DFT results

Ni5Ru3 (Amm2) was studied in WC (remark: doubtful: it includes the strain energy of another functional's geometry), where its energy of mixing from Ru and Ni in the P63/mmc structure equals 109.6 meV/atom.
Nb substituting for Hf (14-fold site) in Hf6CoP2 (P31m) (1 in 18) was studied in r²SCAN, where its density of states within about 0.4 eV of the Fermi level equals 0.635 states/eV per atom.
Within DD-RSH-CAM, LaNbO4 (I41/a) is found to have a calculated widest gap near the Fermi level of 7.114 eV and a calculated gap between filled and empty levels of 7.114 eV. In the lab, LaNbO4 (C2/c) shows an optical gap of 4.35 eV (from a fit that allows for excitons, at an unstated temperature, by diffuse reflectance, on a powder).
CoAsS (Pmn2<sub>1</sub>, #31) was studied in HISS, where its calculated smallest direct gap equals 2.106 eV.
Within r²SCAN, a Mo substitutional on Ta (Mo<sub>Ta</sub>) in a sheet of PtTa<sub>2</sub>Se<sub>6</sub> (1 in every 6 substituted) is found to have a density of states within about 0.4 eV of the Fermi level of 0.196 states/eV per atom.
Ca<sub>4</sub>RhAg<sub>3</sub> (R-3m, #166) was studied in GGA-PBEsol, where its density of states within about 0.2 eV of the Fermi level equals 0.488 states/eV per atom, its shear modulus (Hill average) equals 22.39 GPa, its Young's modulus (Hill average) equals 58.30 GPa, its elastic constant C11 equals 80.72 GPa, its elastic constant C12 equals 36.15 GPa and its elastic constant C13 equals 30.44 GPa.
Mg3Y3AuCu2 (P-62m) was studied in DFT-LDA (remark: doubtful: it includes the strain energy of another functional's geometry), where its formation energy equals -0.3 eV per atom.
The (11-20) surface of VSnO2 (R-3m) (7.6 Å film) was studied in HSE, where its calculated band gap equals 0.0 eV.